Calculated properties

Sr₂ZrSnO₆ [#83]; PBEsol; lattice constant a: 5.699 Å; lattice constant c: 4.147 Å; density: 5.931 g/cm³; mean distance to the nearest neighbour: 2.169 Å; shortest distance from Sn to its first shell of neighbours: 2.047 Å; longest distance from Sn to its first shell of neighbours: 2.073 Å
zinc-blende GaN, uniaxially strained by +2.25% along [001], zero transverse strain; PBE; hole mass (harmonic mean over directions): 0.315 m_e; energy relative to the unstrained cell: 4.499 meV/atom; uniaxial stress, positive in tension: 5.563 GPa; vs lab value: unstrained GaN (wurtzite, P63mc): hole mass 0.8 m_e (approximate)
InAlSe₃ [#8]; HSEsol; calculated band gap: 1.0 eV
MnFeCoNi [Pmm2], -1.6% biaxial strain in the (001) plane; PBEsol; volume: 10 Å³ per atom
Ca₃PF₃ [#221]; PBE; lowest optical phonon at the zone centre (negative if imaginary): -146.0 cm⁻¹; mean electronic relative permittivity: 3.518; long-wavelength refractive index (mean over directions): 1.876; birefringence (extraordinary less ordinary index): 0.000
WS2 [P63/mmc], -1.2% biaxial strain in the (0001) plane; LDA; volume: 17 Å³ per atom; vs lab value: unstrained WS2 (P63/mmc): volume 17.68 Å³/atom (diffraction)
RuIr [#187]; rSCAN; density of states within about 0.2 eV of the Fermi level: 0.906 states/eV per atom; mean Fermi velocity: 5.411 10⁵ m/s
GeWO₅ [#107], using the SnWO₅ cell parameters; PBEsol; mean distance to the nearest neighbour: 1.893 Å; mean distance from the Ge site to its 5 nearest neighbours: 1.930 Å